When Fe3CrV2(PO4)6 [P1] is calculated with r2SCAN+U, the atomic volume is 11.8 Å³ per atom.
We ran r²SCAN on intermetallic Zn7Ga [Fm-3m] and found that its atomic volume is 14.7 Å³ per atom.
We ran r2SCAN+rVV10 on intermetallic NaCdBi [P6_3mc] and found that its atomic volume is 27.5 Å³ per atom.
When sodium cobalt iron fluoride (Na2CoFeF8) [Cmmm] is calculated with r2SCAN+U, the atomic volume is 12.7 Å³ per atom.
We ran r2SCAN+U+rVV10 on manganese tin iodide (MnSn2I6) [P-31m] and found that its atomic volume is 38.8 Å³ per atom.
We ran r²SCAN on calcium niobium germanide (Ca2Nb3Ge4) [P2_1/c] and found that its atomic volume is 19.2 Å³ per atom.
We ran r²SCAN on intermetallic Sr3Cu2Ga4 [C2/m] and found that its atomic volume is 23.8 Å³ per atom.
When niobium vanadium boride (Nb2VB6) [P6/mmm] is calculated with r²SCAN, the atomic volume is 8.7 Å³ per atom.
We ran r²SCAN on Pd2Zn5 [P4/mbm] and found that its atomic volume is 14.9 Å³ per atom.
We ran r2SCAN+rVV10 on FrCuNpTe3 [Cmcm] and found that its atomic volume is 35.4 Å³ per atom.
We ran r2SCAN+rVV10 on rubidium chromium neptunium sulfide (Rb2CrNp2S6) [C2/m] and found that its atomic volume is 27.6 Å³ per atom.
When Hf2ZrNiIr2Al3 [Amm2] is calculated with r²SCAN, the atomic volume is 16.6 Å³ per atom.
We ran r2SCAN+rVV10 on AgPS4 [P-1] and found that its atomic volume is 25.5 Å³ per atom.
We ran r2SCAN+U on barium strontium cobalt fluoride (BaSrCoF6) [P-31c] and found that its atomic volume is 18.0 Å³ per atom.
When intermetallic Pd4CuAg4 [I4/mmm] is calculated with r²SCAN, the atomic volume is 15.5 Å³ per atom.
When D019 Ti3Ga is calculated with r²SCAN, the atomic volume is 16.2 Å³ per atom. In the lab, it shows a volume of 16.54 Å³/atom (diffraction).
We ran r²SCAN on intermetallic Zr2Pd3 [I4/mmm] and found that its atomic volume is 17.8 Å³ per atom.
When Ba4CaCu2O6(CO3) [Amm2] is calculated with r2SCAN+U (remark: Its Cu is formally divalent, but has no moment here. Opposed spins weren't tried, and may lie lower and have a far wider gap, so this state and its values may be false), the atomic volume is 16.0 Å³ per atom.
When MgPt2Cu [I4/mmm] is calculated with r²SCAN, the atomic volume is 14.4 Å³ per atom.
When V3AuN [Pm-3m] is calculated with r²SCAN, the atomic volume is 12.7 Å³ per atom.
When potassium cerium hafnium sulfide (K3Ce3HfS8) [R-3m] is calculated with r2SCAN+rVV10, the atomic volume is 28.5 Å³ per atom.
When niobium cobalt silicide (Nb3Co2Si) [Fd-3m] is calculated with r²SCAN, the atomic volume is 14.4 Å³ per atom.
We ran r²SCAN on intermetallic CaAl4 [I4/mmm] and found that its atomic volume is 21.0 Å³ per atom.
When RbK2YbV2O8 [P-3m1] is calculated with r²SCAN, the atomic volume is 16.4 Å³ per atom.
We ran r2SCAN+U on SrVO(PO4) [C2/c] and found that its atomic volume is 12.2 Å³ per atom.
We ran r2SCAN+rVV10 on thallium copper cadmium bromide (Tl2CuCdBr5) [Cmc2_1] and found that its atomic volume is 28.9 Å³ per atom.
We ran r²SCAN on CaRu2B6 [Immm] and found that its atomic volume is 9.9 Å³ per atom.
We ran r²SCAN on intermetallic Sr2Ca3Ag4 [P2_1/c] and found that its atomic volume is 30.0 Å³ per atom.
When Sr5In5Si [P-6m2] is calculated with r²SCAN, the atomic volume is 31.9 Å³ per atom.
When Rb3Tl2InCl6 [C2/m] is calculated with r2SCAN+rVV10, the atomic volume is 33.6 Å³ per atom.
When intermetallic Sr2Ca6Au [Fm-3m] is calculated with r²SCAN, the atomic volume is 42.9 Å³ per atom.
We ran r²SCAN on AlTi4S8 [F-43m] and found that its atomic volume is 19.2 Å³ per atom.